DFT results

With MGGAC, we obtain for Al$_{2}$As$_{5}$BGa$_{2}$ (space group R3m) a m$_{e}$* of 0.16 m₀. Calculations on As$_{2}$Ca$_{2}$Sr (space group P-3m1) (on the lattice of SrCa2P2) with DD-r²SCANH yield a calculated minimum direct energy gap of 2.910 eV. With optB88-vdW+U, we obtain for Ni2GeO4 (space group Fd-3m) a largest atomic spin magnetic moment of 1.754 Bohr magnetons. Measurements on it find an ordered moment of 2.2 μB (cubic, for Ni, 4.2 K). Calculations on Ga2NSb (space group Pmc21) (-1.2% uniaxial strain along [100]) with r2SCAN meta-GGA yield a distance from antimony to the furthest atom in its first coordination sphere of 2.688 Å and an avg. transverse strain ε$_{T}$ of 0.374 %. Calculations on gamma-magnesium dihydride (started as Pbcn) with GGA-PBEsol yield a volume per atom of 10 Å³/atom. In experiments on MgH2 (P42/mnm), the volume is 10.27 Å³/atom (diffraction). With r2SCAN meta-GGA, we obtain for Al$_{8}$CdMgSr$_{2}$ (space group Immm) a calculated E$_{gap}$ of 0.0 eV. With SevenNet-0+D3(BJ) (machine-learned potential), we obtain for monoclinic Y2O3 (space group C2/m) (+1.5% uniaxial strain along [100]) a volume per atom of 14 Å³/atom. When unstrained Y2O3 (Ia-3) is measured, the volume is 14.81 Å³/atom (diffraction). With AM05, we obtain for Br$_{3}$Cs$_{2}$IRb$_{2}$ (space group Cmmm) a m$_{e}$* of 0.37 m₀. Calculations on F$_{6}$SrV (space group R-3m) with GGA-PBEsol yield a volume per atom of 13 Å³/atom. With DFT-LDA, we obtain for InIrMgZr (space group F-43m) (remark: without LO-TO splitting) a highest phonon wavenumber at q = 0 (without LO–TO splitting) of 297 1/cm. With CAM-B3LYP+SOC, we obtain for Al$_{2}$BiLaO$_{6}$ (space group R3) a volume per atom of 11 Å³/atom. With r2SCAN meta-GGA, we obtain for magnesium ditantalate (MgTa$_{2}$O$_{6}$) (space group P4$_{2}$/mnm) (-1.5% biaxial strain in the (001) plane) a lattice strain Δd/d$_{0}$ of the (001) planes of 0.961 %.